{"compound": "Pb3O4", "space_group": "Pbam", "system": "ε_biax = -1% in the (001) plane", "experimental value": "unstrained Pb3O4 (red lead, P42/mbc): band gap 2.14 eV", "method": "r2SCAN+rVV10", "calculated band gap [eV]": 1.22}
{"compound": "monoclinic Ba2BiTaO6", "system": "+1.5% strain along [001], no Poisson relaxation", "experimental value": "Ba2BiTaO6 (R-3): band gap 3.2 eV (film, 40 nm, optical absorption)", "method": "evGW0@PBEsol", "calculated smallest direct gap [eV]": 3.599, "median energy of the optical transitions [eV]": 7.906}
{"compound": "FeVAs2O8F2", "space_group": "P-1", "method": "GAM", "formation energy [eV per atom]": -1.46}
{"compound": "Co4Ni", "space_group": "Immm", "system": "ε_biax = +1.6% in the (100) plane", "method": "DFT-r2SCAN", "longest distance from Co to its first shell of neighbours [Å]": 2.544}
{"compound": "CrIrTe", "space_group": "Cmcm", "system": "at 4 GPa", "method": "DFT (LDA)", "volume [Å³ per atom]": 18.1}
{"compound": "chalcopyrite AgGaS2", "space_group": "I-42d", "system": "-1.6% biaxial strain in the (110) plane", "experimental value": "unstrained AgGaS2 (I-42d): band gap 2.7 eV", "method": "RS-DDH", "calculated smallest direct gap [eV]": 2.243}
{"compound": "Ge2Sn2STe3", "space_group": "P4mm", "method": "LAK", "onset of strong absorption (10 per μm) [eV]": 0.966, "reflectance at 589 nm [%]": 59.05, "refractive index at 589 nm": 3.055, "refractive index at 193 nm": 0.929, "extinction coefficient at 193 nm": 1.667}
{"compound": "Cs4MgCdGe2", "space_group": "C2/m", "system": "same cell size and shape as Cs4MgCdPb2", "method": "PBEsol0", "calculated smallest direct gap [eV]": 0.871}
{"compound": "PbCdF4", "space_group": "P4/mmm", "system": "P = 5 GPa", "method": "DFT-r2SCAN", "calculated band gap [eV]": 3.61}
{"compound": "Ni2CuIn", "space_group": "P4/mmm", "method": "DFT-HSE06", "density of states within about 0.2 eV of the Fermi level [states/eV per atom]": 0.236}
{"compound": "PbSnO3", "space_group": "I4/mcm", "system": "ε_biax = +1.5% in the (001) plane", "method": "DFT-PBEsol", "energy relative to the unstrained cell [meV/atom]": 4.470, "mean in-plane stress, positive in tension [GPa]": 3.611}
{"compound": "In5PSb4", "space_group": "I-4", "system": "P = 3 GPa", "method": "HSE12", "calculated band gap [eV]": 1.00}
{"compound": "Ru4Cu", "space_group": "I4/m", "system": "+5.4% shear deformation between [100] and [001]", "method": "PBEsol+DMFT", "largest lasting moment of a d shell in the paramagnet [μB]": 0.200, "largest instantaneous moment of a d shell [μB]": 1.602, "mass enhancement of the quasiparticles": 1.265}
{"compound": "W2IrPtNi2", "space_group": "P4mm", "method": "DFT-PBEsol", "volume [Å³ per atom]": 13.5}
{"compound": "SiGe3N4O2", "space_group": "P1", "system": "+4.5% biaxial strain in the (001) plane, other dimensions held", "method": "B1WC", "calculated smallest direct gap [eV]": 3.910}
{"compound": "Mg3Hg2Se2Te3", "space_group": "Imm2", "method": "DFT-r2SCAN", "shear modulus (Hill average) [GPa]": 13.94, "Young's modulus (Hill average) [GPa]": 37.67, "Poisson's ratio (Hill average)": 0.351, "longitudinal speed of sound in a polycrystal [km/s]": 3.388, "transverse speed of sound in a polycrystal [km/s]": 1.622}
{"compound": "Mg3Pd4Hg2", "space_group": "P-3m1", "method": "HSEsol", "calculated band gap [eV]": 0.00}
{"compound": "BaAl2S4", "space_group": "I422", "method": "vdW-DF2", "shear modulus (Hill average) [GPa]": 19.37, "Young's modulus (Hill average) [GPa]": 48.68, "elastic constant C11 [GPa]": 53.40, "elastic constant C12 [GPa]": 19.31, "elastic constant C13 [GPa]": 16.47}
{"compound": "MnCoSi", "space_group": "I4mm", "experimental value": "MnCoSi (TiNiSi type, Pnma): ordered moment 3 μB (for Mn, approximate)", "method": "PBEsol+SOC", "density of states within about 0.2 eV of the Fermi level [states/eV per atom]": 0.632, "largest spin moment on one atom [μB]": 1.834, "largest orbital moment on one atom, in size [μB]": 0.017}
{"compound": "CsMnOsO6", "space_group": "P312", "method": "DFT-r2SCAN", "magnetic moment [μB per atom]": 0.44}
{"compound": "LiCa2RuO6", "space_group": "I4/m", "system": "+1.6% strain along [110], no Poisson relaxation", "method": "r2SCAN+D3(BJ)-ATM", "density of states within about 0.2 eV of the Fermi level [states/eV per atom]": 0.321, "spin polarisation near the Fermi level [%]": 98.48, "largest spin moment on one atom [μB]": 0.630}
{"compound": "MoIr2", "space_group": "P6/mmm", "method": "DFT-HSE06", "calculated band gap [eV]": 0.00}
{"compound": "TaSe2", "space_group": "R3m", "system": "P = 6 GPa", "method": "LDA (VWN)", "density of states within about 0.2 eV of the Fermi level [states/eV per atom]": 0.777, "mean Fermi velocity [10⁵ m/s]": 2.960}
{"compound": "Te3Bi4", "space_group": "R-3m", "method": "PET-MAD-S 1.6 (machine-learned potential)", "remark": "doubtful: it includes the strain energy of another functional's geometry", "formation energy [eV per atom]": -0.20}
{"compound": "face-centered cubic Ir", "experimental value": "volume 14.15 Å³/atom (diffraction)", "method": "PET-OMAD-S (machine-learned potential)", "volume [Å³ per atom]": 14.0}
{"compound": "FeCoAl", "space_group": "I4mm", "method": "SevenNet-0 (machine-learned potential)", "remark": "doubtful: it relaxed to a cell whose proportions differ from the given one's by over 8%; without LO-TO splitting", "highest zone-center phonon [cm⁻¹]": 337}
{"compound": "Cu2ZnSnS4", "space_group": "Ama2", "system": "+2.4% strain along [100], no Poisson relaxation", "method": "PET-OMat-S (machine-learned potential)", "energy relative to the unstrained cell [meV/atom]": 3.311, "uniaxial stress, positive in tension [GPa]": 2.140}
{"compound": "Si2CGe", "space_group": "Pmc21", "system": "ε_biax = -1.5% in the (100) plane", "method": "CHGNet 0.3.0 (machine-learned potential)", "remark": "doubtful: it relaxed to a cell whose proportions differ from the given one's by over 8%", "energy relative to the unstrained cell [meV/atom]": 3.591, "mean in-plane stress, positive in tension [GPa]": -2.767}
{"compound": "Pt2ZnIn2", "space_group": "P-3m1", "system": "at 8 GPa", "method": "PET-MAD-S 1.6 (machine-learned potential)", "shear modulus (Hill average) [GPa]": 53.61, "Young's modulus (Hill average) [GPa]": 145.2, "elastic constant C11 [GPa]": 217.9, "elastic constant C12 [GPa]": 143.3, "elastic constant C13 [GPa]": 122.3, "elastic constant C33 [GPa]": 291.5}
{"compound": "FeAg2Al3Ga3", "space_group": "P-62m", "method": "DFT-PBEsol", "formation energy [eV per atom]": -0.07}
{"compound": "RuIr", "space_group": "Pmma", "method": "RPA@PBEsol", "remark": "doubtful: it includes the strain energy of another functional's geometry", "formation energy [eV per atom]": -0.07}
{"compound": "Co7Sn", "space_group": "Fm-3m", "method": "MACE-MPA-0 (machine-learned potential)", "lowest optical phonon at the zone centre (negative if imaginary) [cm⁻¹]": 54.46}